intermetallic Ti4CrFe2Co (R3m, No. 160) was studied in DFT (PBE), where its E_f equals -0.31 eV/atom.
ordered InTe0.125S0.125Se0.75 (R3m, No. 160) (-3% biaxial strain in (0001), no Poisson relaxation) was studied in PBE+D3(BJ), where its mean nearest-neighbour (NN) spacing equals 2.617 angstrom, its shortest Te–X distance (X in the first shell) equals 2.787 angstrom and its first-shell Te bond distance (max.) equals 2.787 angstrom.
Within SevenNet-0 (machine-learned potential), B2 PdMn (Pm-3m) (+1.5% biaxial strain in the (110) plane) is found to have an average volume per atom of 15.5 Å^3/atom. Experiment gives unstrained PdMn (Pm-3m) a volume of 15.63 Å³/atom (diffraction).
Within GFN1-xTB (tight binding), the niobium platinum sulfide NbPtS4 (P2/m, No. 10) (remark: doubtful: it relaxed to a cell whose proportions differ from the given one's by over 8%) is found to have a lowest optical phonon frequency at Γ (imaginary shown as negative) of -133.4 cm-1.
Within HSE06 hybrid DFT, a sheet of ordered GaSe0.5S0.5 (uniaxial Δa/a0 = -1%, with a the shortest lattice vector) is found to have a calculated electronic band gap of 3.04 eV.
SnHgSeTe (Pm, No. 6) was studied in DFT (PBE), where its E_f equals -0.22 eV/atom.
Within SevenNet-0 (machine-learned potential), Sr2Ti2Bi2OF2 (I4/mmm, No. 139) is found to have an E_f of -2.12 eV/atom.
Within PET-OMat-S (machine-learned potential), ordered ScVGe0.5Si0.5 (P4mm, No. 99) (ε_[100] = -1%, uniaxial) is found to have an average volume per atom of 16.9 Å^3/atom.